r2SCAN predicts that CuBa (space group P63/mmc, No. 194) has a volume of 35.9 Å³/atom.
r²SCAN+U, with Gd³⁺ and U = 5 eV gives Y3Gd2P4 (space group P-3m1, No. 164) (U: 5, valence: 3) a position of the highest filled 4f level by r2SCAN+U of -8.2 eV and a position of the lowest empty 4f level by r2SCAN+U of 3.6 eV.
r2SCAN gives Sn2Au2Sr (space group I4/mmm, No. 139) a density of 9.33 g/cm³, an energy above competing phases of 40 meV/atom, a cohesive energy of 3.58 eV/atom and a states at Fermi level of 0.33 per eV per atom.
r2SCAN gives BiMn2Sb (space group P-6m2, No. 187) a density of 7.95 g/cm³, an energy above competing phases of 3 meV/atom, a cohesive energy of 2.96 eV/atom and a states at Fermi level of 0.39 per eV per atom.
r²SCAN+rVV10 predicts that HfOCl (space group Pmmn, No. 59) has a formation energy of -2.60 eV/atom.
HSE06 gives In2YbS4 (space group Cccm, No. 66) a calculated least direct gap of 1.54 eV.
the learned potential PET-MAD, at its own relaxed structure and not DFT's predicts that LuSb2S4I (space group P21/m, No. 11) has a volume in a learned potential, at its own relaxed structure of 28.70 Å³ per atom, a formation energy in a learned potential, at its own relaxed structures of -0.917 eV per atom and an energy above rivals in a learned potential, at its own relaxed structures of 41 meV per atom.
HSEsol gives SnPbAg4Te4 (space group P-3m1, No. 164) a formation energy of -0.22 eV/atom.
r2SCAN predicts that RbSnCl3 (rubidium tin trichloride) (space group Pnma, No. 62) (spin-paired calculation) has a density of 3.00 g/cm³ and a cohesive energy of 3.19 eV/atom.
r²SCAN+rVV10 predicts that AgTaSi2Se6 (space group P-31c) has a formation energy of -0.48 eV/atom.
r²SCANh predicts that CrF2 (chromium difluoride) (space group Pbca, No. 61) has a formation energy of -2.87 eV/atom. Experimentally, CrF2 (P21/c) has a formation enthalpy of -2.688 eV/atom (298 K).
HSE06 gives SbAs2Te3I3 (space group C2/m, No. 12) a calculated band gap of 1.09 eV.
r2SCAN predicts that Rh3Co3Lu2B4 (space group P2/m, No. 10) has a net magnetic moment of 0.00 μB/atom.
HSE06 gives WBeCa2O6 (space group I4/m, No. 87) a net magnetic moment of 0.00 μB/atom.
r2SCAN gives MnKSb (space group P4/nmm, No. 129) a volume of 29.6 Å³/atom. When MnKSb (P4/nmm) is measured, the volume is 29.00 Å³/atom (diffraction).
PBE predicts that SiC (space group R-3m) has a calculated band gap of 0.59 eV. As measured, SiC (6H, P63mc) has a band gap of 3.0 eV (indirect).
r²SCAN+rVV10 gives TiAg2K2S4 (space group C222, No. 21) a net magnetic moment of 0.00 μB/atom.
HSE06 gives SnHfO3 (space group R3m, No. 160) a calculated band gap of 3.70 eV.
r2SCAN gives EuPtGaSn (space group Cmc21) a net magnetic moment of 1.74 μB/atom.
r2SCAN gives PrBeAl2 (space group Cmcm) a density of 4.38 g/cm³ and a states at Fermi level of 0.557 per eV per atom.
r2SCAN gives UFeB2 (space group Pnma) a net magnetic moment of 0.36 μB/atom.
r2SCAN predicts that ScCaCs2I6 (space group P-6m2, No. 187) has a calculated band gap of 0.59 eV.
HSE06 predicts that Cs2AuP (space group Cmcm) has a calculated band gap of 1.28 eV.
HSE06 predicts that Y2TeI4 (space group P21/m, No. 11) has a calculated band gap of 2.03 eV.
r2SCAN predicts that Ga4Pt2Li (space group P4/mmm, No. 123) has a volume of 15.6 Å³/atom.
r²SCAN+rVV10 predicts that CuTiGe (space group I4/mmm, No. 139) has a volume of 14.3 Å³/atom.
HSE06 predicts that Mn2SiO4 (space group Fddd) has a volume of 11.3 Å³/atom. In the lab, Mn2SiO4 (Pnma) shows a volume of 11.62 Å³/atom (diffraction).
HSE06 gives CaBeCO3F2 (space group Pm, No. 6) a calculated least direct gap of 8.13 eV.
r²SCAN linear response, mean field gives Mn3KAsTe2 (space group Immm, No. 71) (transition: Néel) a mean-field Néel temperature by linear response of 1043 K.
HSE06 gives RbBa4Sb3O (space group I4/mcm) a calculated least direct gap of 1.66 eV.
r²SCAN+U gives Ni2Ag3F7 (space group C2/m, No. 12) a net magnetic moment of 0.00 μB/atom.
r²SCAN+rVV10 predicts that Gd3CBr3 (space group I4132, No. 214) has a largest atomic moment of 7.08 μB, a magnetisation of 0.00 T, a size of the spin polarisation at Fermi level of 0.0 % and a lead of parallel spins over the best other order of -5 meV per magnetic atom.